First-principles data

compound  symmetry  system  theory  remark  result  observed
Bi<sub>2</sub>TeO<sub>6</sub>  Cmce, orthorhombic  -1% biaxial strain in the (100) plane  r2SCAN50  -  computed energy gap 5.80 eV  -
Co<sub>2</sub>Pt  C2/m, monoclinic  spins ferromagnetic  DFT (PBEsol)  -  lattice parameter a 8.111 Å; lattice parameter b 3.659 Å; lattice constant c 5.150 Å; mass density 14.31 g/cm^3; ⟨d<sub>NN</sub>⟩ 2.525 Å; conventional unit cell angle β 108.2 °  -
Ca<sub>3</sub>LaS<sub>4</sub>  Cmmm, orthorhombic  -  PET-OMAD-S (machine-learned potential)  -  K<sub>0</sub> 68 GPa  -
chalcopyrite zinc silicon phosphide  I-42d, tetragonal  -  GW (G0W0 from r2SCAN)  -  computed energy gap 2.06 eV  band gap 2.07 eV (experimental pseudodirect gap quoted from Landolt-Börnstein)
Pt7Al3  C2/m  -  EAM (force field)  -  V/N 15.0 Å^3/atom  -
Mg<sub>3</sub>ZnSTe<sub>3</sub>  R3m, rhombohedral  -  DFT (r2SCAN)  -  V/N 29.5 Å^3/atom  -
AlGa<sub>3</sub>Sn<sub>4</sub>S<sub>4</sub>  Pm, monoclinic  at 4.5 GPa  hybrid DFT (HSE06)  doubtful: the cells may differ in a second way, such as a distortion that only some of them made, so their differences needn't come from the stated change  electronic DOS in a window of about ±0.4 eV centered on the Fermi energy 0.213 states/eV per atom  -
Ba<sub>2</sub>SBr<sub>2</sub>  R-3m, rhombohedral  -  DFT (LDA)  -  K<sub>0</sub> 35 GPa  -
Co<sub>3</sub>CuAl<sub>3</sub>  R3m, rhombohedral  -  EAM (force field)  doubtful: it relaxed to a cell whose proportions differ from the given one's by over 8%  V/N 13.4 Å^3/atom  -
Al<sub>5</sub>BNP<sub>3</sub>As<sub>2</sub>  Pm, monoclinic  -  hybrid DFT (HSE06)  -  lattice parameter a 6.441 Å; lattice parameter b 3.662 Å; lattice constant c 8.953 Å; mass density 3.164 g/cm^3; ⟨d<sub>NN</sub>⟩ 2.120 Å; conventional unit cell angle β 90.19 °  -
β-cesium tin bromide  -  +1.5% biaxial strain in the (001) plane  hybrid DFT (HSE06)  -  V/N 40.7 Å^3/atom  -
InSn3  I-42d  -  GAM  -  V/N 29.9 Å^3/atom  -